Simulation summary

With r2SCAN, we obtain for Cu3Rb2S4 [Fmmm, #69] an E_form of -0.60 eV atom⁻¹.
With TPSS, we obtain for Hg3BeO4 [I-42m, #121] (remark: doubtful: it includes the strain energy of another functional's geometry) an E_form of -0.76 eV atom⁻¹.
With PET-MAD-S 1.6+D3(BJ) (machine-learned potential), we obtain for InBi3S3Se3 [R3m, #160] an E_form of -0.53 eV atom⁻¹.
Calculations on GeTaCSn [P3m1, #156] with PBEsol yield an E_form of 0.67 eV atom⁻¹.
Calculations on dysprosium oxide telluride [I4/mmm, #139] with MACE-MPA-0 (machine-learned potential) yield an E_form of -3.09 eV atom⁻¹.
Calculations on SbVAs2Cl2 [P3m1, #156] with PBE+D3(BJ) yield an E_form of -0.22 eV atom⁻¹.
In experiments on Ni5Y (P6/mmm), the formation enthalpy is -204.6 kJ/mol (298 K, experimental value quoted from Pasturel et al.). Calculations on CaCu5-type Ni5Y with PBE yield an E_form of -0.33 eV atom⁻¹.
Calculations on Nb5TaN6 [P-6, #174] with PBEsol yield an E_form of -1.37 eV atom⁻¹.
Calculations on NbMo3N4 [Pm-3m, #221] with WC yield an E_form of -0.66 eV atom⁻¹.
With r2SCAN+SOC, we obtain for Ti3Si [P42/n, #86] (remark: doubtful: it includes the strain energy of another functional's geometry) an E_form of -0.53 eV atom⁻¹.
With PBE, we obtain for Cu3InO2 [Pmma, #51] an E_form of -0.42 eV atom⁻¹.
Measurements on LaAlO3 (perovskite, R-3c) find a formation enthalpy of -1801.6 kJ/mol, or -3.7345 eV/atom (298 K). Calculations on cubic lanthanum aluminium oxide with PBEsol yield an E_form of -3.41 eV atom⁻¹.
With PBE, we obtain for Sn2CoRu [P21, #4] an E_form of 0.03 eV atom⁻¹.
Calculations on VTl2CS [P-6m2, #187] with SevenNet-0 (machine-learned potential) yield an E_form of 0.33 eV atom⁻¹.
Calculations on Ba2ZrSnO6 [Fm-3m] with SevenNet-l3i5 (machine-learned potential) yield an E_form of -2.73 eV atom⁻¹.
Calculations on Ga4InPAs4 [Cm, #8] with PBEsol (remark: doubtful: it includes the strain energy of another functional's geometry) yield an E_form of -0.28 eV atom⁻¹.
Calculations on Ta3Al3N8 [Pm, #6] with r2SCAN yield an E_form of -1.19 eV atom⁻¹.
With LDA, we obtain for In2NP [P3m1, #156] an E_form of -0.03 eV atom⁻¹.
Calculations on GaAlSc2O6 [Cm, #8] with LDA yield an E_form of -3.31 eV atom⁻¹.
As measured, NbN (phase not stated) has a formation enthalpy of -235.9 kJ/mol (298 K). With r2SCAN, we obtain for niobium(III) nitride [Fm-3m, #225] (remark: doubtful: it includes the strain energy of another functional's geometry) an E_form of -1.11 eV atom⁻¹.
With MACE-MPA-0 (machine-learned potential), we obtain for YSc [P-6m2, #187] an E_form of 0.05 eV atom⁻¹.
Calculations on Pt4Ni4Ge3Sn5 [Pm, #6] with RPBE (remark: doubtful: it includes the strain energy of another functional's geometry) yield an E_form of -0.34 eV atom⁻¹.
With PBE, we obtain for SnNbSr2O6 [P4/mmm, #123] an E_form of -2.55 eV atom⁻¹.
Experimentally, SiC (F-43m) has a formation enthalpy of -65.3 kJ/mol (β, cubic, 298 K). With SCAN, we obtain for 3C-carborundum (remark: doubtful: it includes the strain energy of another functional's geometry) an E_form of -0.34 eV atom⁻¹.